Calculated properties

At the rev-vdW-DF2 level, Ge2BiGaTe5 (P3m1) shows a ΔEf of -0.14 eV per atom.

According to GW (G0W0@LDA), Janus SSeSn (P3m1) (+1.5% biaxial strain in the (0001) plane, other dimensions held) has a theoretical band gap Eg of 1.22 eV. When SSeSn (alloy, P-3m1) is measured, the band gap is 1.59 eV (nanostructure, diffuse reflectance).

At the MACE-MPA-0 (machine-learned potential) level, Al2BaO6Sn (R32) (at 7.5 GPa) shows an average volume per atom of 11.1 Å³ per atom.

According to PET-OMat-S+D3(BJ) (machine-learned potential), zinc blende CdTe (F-43m) (+2.4% uniaxial strain along [001]) (remark: without LO-TO splitting) has a highest Γ-point phonon frequency of 142 cm⁻¹. In experiments on unstrained CdTe (F-43m), the highest zone-centre phonon is 141 cm⁻¹ (Raman scattering).